First-principles data

- barium cadmium bismuth antimonide (BaCdBiSb) [I4/mmm, No. 139]: r2SCAN meta-GGA volume 33.5 Å³ per atom
- Ca3GeN [Pm-3m]: DFT (PBE) volume 22.3 Å³ per atom [lab value: volume = 21.53 Å³/atom (diffraction)]
- thorium platinum silicide (Th2Pt3Si) [P4/nmm, No. 129], spin-paired calculation: r2SCAN meta-GGA volume 21.0 Å³ per atom
- cesium molybdenum iodide (Cs3Mo2I9) [R3m, No. 160]: r2SCAN+rVV10 volume 40.6 Å³ per atom [lab value: Cs3Mo2I9 (P63/mmc): volume = 40.18 Å³/atom (diffraction)]
- potassium rhodium phosphide (KRh2P2) [I4/mmm, No. 139]: DFT (PBE) volume 20.5 Å³ per atom [lab value: volume = 19.59 Å³/atom (diffraction)]
- thorium nitride bromide (ThNBr) [P4/nmm, No. 129]: r2SCAN+rVV10 volume 21.2 Å³ per atom
- thallium copper oxide (Tl2Cu2O3) [C2/m, No. 12]: r2SCAN meta-GGA volume 17.5 Å³ per atom
- zirconium nickel sulfide (Zr2NiS) [P21/m, No. 11]: r2SCAN meta-GGA volume 16.3 Å³ per atom
- V2BS [P63/mmc, No. 194]: r2SCAN meta-GGA volume 11.5 Å³ per atom
- barium lanthanum copper sulfide (BaLaCuS3) [Cmcm, No. 63]: r2SCAN+rVV10 volume 24.8 Å³ per atom
- Nb-Ni compound Nb7Ni6 [R-3m, No. 166]: DFT (PBE) volume 14.6 Å³ per atom
- indium hafnium niobium oxide (InHf2NbO8) [P1, No. 1]: r2SCAN meta-GGA volume 11.5 Å³ per atom